DFT results

Q: What does r2SCAN give for Ag2AlO(BO3) [Pna21]?
A: The theoretical smallest direct band-gap energy Eg,dir is 1.42 eV.

Q: What does r2SCAN give for MgHf3Mo [P3]?
A: The heat of formation is 0.0 eV/atom.

Q: What does r²SCAN+rVV10 give for Au4Bi2S [C2/m]?
A: The net spin moment is 0.0 μB/atom.

Q: What does HSE06 give for Cu2RhIrRe2S8 [I-42m]?
A: The theoretical energy band gap is 1.1 eV.

Q: What does r2SCAN give for NaCdAs [P63mc]?
A: The net spin moment is 0.0 μB/atom.

Task: estimate the r2SCAN result for Na4CaSI4 [I4/mmm].
Answer: crystallographic density Dx 3.62 g/cm^3, decomposition energy (negative if stable) 88 meV/atom and cohesive energy Ec 3.03 eV/atom

Task: estimate the r²SCAN+U result for Mn2O(AsO4) [C2/c] (remark: not an altermagnet, but too close in energy to one to be ranked).
Answer: current spin polarization along the optimal direction 0.00 %, max. AM spin splitting 0.00 eV and mean altermagnetic spin-splitting energy ⟨ΔE⟩ 0.000 eV

Q: What does r2SCAN give for Lu2Ta5V3Fe20 [I-4m2]?
A: The crystallographic density Dx is 10.22 g/cm^3, the cohesive energy Ec is 5.23 eV/atom and the DOS at the Fermi level is 0.867 per eV per atom.

Task: estimate the r2SCAN result for Ti4VN4 [I4/m].
Answer: crystallographic density Dx 5.35 g/cm^3, decomposition energy (negative if stable) 25 meV/atom, cohesive energy Ec 6.45 eV/atom and DOS at the Fermi level 0.35 per eV per atom

Task: estimate the derived from VASP (r²SCAN) and from the RPA on formation and cohesion (on r²SCAN's orbitals) result for YMgIr [Pnma].
Answer: RPA–DFT formation energy discrepancy 0.03 eV/atom

Task: estimate the r²SCAN+U+rVV10 result for HoCoFeCl7 [C2].
Answer: crystallographic density Dx 3.92 g/cm^3 and decomposition energy (negative if stable) 4 meV/atom

Q: What does r2SCAN give for Ba3FeTiN4 [P-42m]?
A: The theoretical energy band gap is 0.0 eV.

Task: estimate the r²SCAN+U result for Y2Mn2O7 [Fd-3m].
Answer: atomic volume 11 Å3/atom
As measured, Y2Mn2O7 (Fd-3m) has a volume of 11.03 Å³/atom (diffraction).

Q: What does r²SCAN+U give for Mn2MoTc2F15 [Cc]?
A: The theoretical energy band gap is 1.7 eV.

Q: What does r²SCAN+U give for CuAl2O4 [I-42d]?
A: The net spin moment is 0.0 μB/atom.

Q: What does r2SCAN give for Os2HfSi [Fm-3m]?
A: The theoretical energy band gap is 0.8 eV.

Task: estimate the r2SCAN result for Mg3B2N4 [I213].
Answer: net spin moment 0.0 μB/atom

Task: estimate the r2SCAN result for Sr5O4 [R-3m].
Answer: atomic volume 20 Å3/atom

Task: estimate the r2SCAN result for CuHf2O5 [P1].
Answer: atomic volume 11 Å3/atom

Q: What does r2SCAN give for Mo2SiO6 [C2/m] (remark: the magnetic order is undecided)?
A: The largest atom-resolved magnetic moment is 0.81 μ_B, the magnetization is 0.00 T and the magnitude of the spin polarisation of the Fermi-level density of states is 0.00 %.

Q: What does r2SCAN give for Nb2Cr4C3 [C2/m]?
A: The net spin moment is 0.0 μB/atom.

Q: What does r²SCAN+rVV10 give for Mn7Ge3 [I4/mmm]?
A: The net spin moment is 0.0 μB/atom.

Q: What does r²SCAN, at 300 K with vibrations give for BeSiN2 [P-4m2]?
A: The r2SCAN volume at 300 K including vibrational effects is 8.37 Å3/atom.
Measurements on BeSiN2 (Pna21) find a volume of 8.36 Å³/atom (diffraction).

Q: What does r2SCAN give for hollandite-type BaRu6O12?
A: The net spin moment is 0.0 μB/atom.